formula, symmetry, system, functional, remark, result, observed
WAs, I41md, in the TaAs lattice, TPSS, -, average DOS within approximately ±0.2 eV of the Fermi level 0.702 states/eV per atom; Fermi velocity averaged over the Fermi surface 3.728 10⁵ m/s, -
Zr2PdCu, P4/mmm, -, hybrid DFT (HSE06), doubtful: it includes the strain energy of another functional's geometry, ΔH_f -0.38 eV atom⁻¹, -
Ag4In3, I4/mmm, -, SOGGA, -, ΔH_f -0.04 eV atom⁻¹, -
NbCrTi4Si2C8, Pm, -, hybrid DFT (HSE06), -, maximum spin magnetic moment on a single atom 2.275 μ_B, -
orthorhombic-II HfO2, -, uniaxial strain ε = +2% along [010], DFT (r2SCAN), -, longest Hf bond length in the first coordination shell 2.583 angstrom; avg. transverse strain ε_T -0.463 %, -
Ir2Se3, R-3m, -, r²SCAN+rVV10, -, average DOS within approximately ±0.2 eV of the Fermi level 0.724 states/eV per atom, -
MoMn3Pd12, P4/mmm, P = 6 GPa, OFR2, -, magnetic moment per atom 0.86 Bohr magnetons per atom, -
Ag3AsO4, P-43n, -, hybrid DFT (HSE06), doubtful, computed bandgap 1.20 eV, band gap = 1.6 eV (powder)
Co2Pt2Cu3, C2/m, -, DFT (PBEsol), -, a-axis length 10.92 angstrom; unit-cell parameter b 2.654 angstrom; unit-cell parameter c 6.388 angstrom; crystallographic density D_x 13.40 g/cm^3; average nearest-neighbor distance ⟨d_NN⟩ 2.507 angstrom; lattice parameter β (conventional cell) 110.8 deg, -
CaRu2BPb2, P4/mmm, -, HSEsol, -, average DOS within approximately ±0.2 eV of the Fermi level 0.203 states/eV per atom, -
Cs2NaVClF5, I4mm, -, optB88-vdW, -, maximum spin magnetic moment on a single atom 1.814 μ_B, -
TaZr2Se4Te2, P3m1, -, rev-vdW-DF2, -, ΔH_f -0.91 eV atom⁻¹, -